First-principles data

InAl₃BAs₅ (#160) was studied in r²SCANh, where its theoretical lowest direct bandgap equals 0.342 eV.
Within PET-MAD-S 1.6 (machine-learned potential), C14 TiCr2 (P63/mmc) (at 3 GPa) is found to have a volume per atom of 13.1 Å³ per atom. Experimentally, TiCr2 (P63/mmc) at ambient pressure has a volume of 14.05 Å³/atom (diffraction).
Y₂C₃ (diyttrium tricarbide) (#220) was studied in LAK, where its density of states within about 0.4 eV of the Fermi energy equals 0.323 states/eV per atom.
Li₄Sr₄Bi₃Sb (#107) (+0.75% [100] uniaxial strain) was studied in GW (G0W0@r²SCAN), where its theoretical lowest direct bandgap equals 1.489 eV.
Within DD-PBE0, CsGeSbCl₆ (#149) is found to have a theoretical lowest direct bandgap of 5.005 eV.
Within HISS, SrMnBi₂ (#119) (under 1.5 GPa pressure) is found to have a largest local spin magnetic moment μ_spin of 4.402 μ_B. Experimentally, SrMnBi2 (I4/mmm) at ambient pressure has an ordered moment of 3.75 μB (single crystal, for Mn, 10 K, single-crystal neutron diffraction).
W₅Mo (#12) was studied in GGA-PBEsol, where its volume per atom equals 15.6 Å³ per atom.
t-zirconium(IV) oxide ([100], [001] shear strain component = +0.75%) was studied in r²SCAN, where its strain energy equals 0.065 meV per atom and its τ_shear equals 0.223 GPa.